According to MS-B86bl, Ir6Cd3Al2Ga [Cmmm] has a calculated electronic band gap of 0.00 eV.
At the r²SCAN0 level, As1 Ba1 Cs1 [P4/nmm] shows a calculated electronic band gap of 2.12 eV.
According to TM, Al2 As1 Sb1 [P4/mmm] (uniaxially strained by +1.2% along [110]) has a calculated electronic band gap of 0.00 eV.
According to HSE06, InGa3P2As2 [R3m] has a calculated electronic band gap of 0.99 eV.
According to PBEsol, Al2 Au2 Se3 Te1 [C2] has a calculated electronic band gap of 1.03 eV.
According to PBEsol, Mo4 O16 Pb1 Sn3 [R3] has a calculated electronic band gap of 3.03 eV.
Experiment gives Cs1 I1 O3 (R3m) a band gap of 4.2 eV (powder). At the HSE06 level, Cs1 I1 O3 [R3m] (remark: doubtful: two programs disagree under PBEsol) shows a calculated electronic band gap of 4.56 eV.
According to HSE06, Na2Te5 [C2/m] has a calculated electronic band gap of 0.45 eV.
According to DD-r²SCANH, spinel ZnIn2O4 [Fd-3m] has a calculated electronic band gap of 3.93 eV.
In the lab, unstrained Ag3AuSe2 (I4132) shows a band gap of 0.9 eV (powder, diffuse reflectance). At the TPSSh level, Ag3AuSe2 [R32] (on the lattice of Ag3AuS2) shows a calculated electronic band gap of 1.47 eV.
At the PBEsol level, In2Sc3N5 [C2/m] shows a calculated electronic band gap of 1.16 eV.
At the r²SCAN-L level, As2 Au3 K1 Rb2 [R-3m] (at 2 GPa) shows a calculated electronic band gap of 1.29 eV.
As measured, Sb (amorphous) has a band gap of 0.1 eV. According to HSE06+D3(BJ), Sb [C2/m] has a calculated electronic band gap of 0.00 eV.
At the BEEF-vdW level, As2 In7 P2 Sb3 [R3m] (uniaxially strained by -2.4% along [0001]) shows a calculated electronic band gap of 0.00 eV.
According to HSE06, Ba2 F6 Zn1 [P-3m1] has a calculated electronic band gap of 8.31 eV.
At the r²SCAN+rVV10 level, Ag4 Ni1 Zn3 [P4/mmm] shows a calculated electronic band gap of 0.00 eV.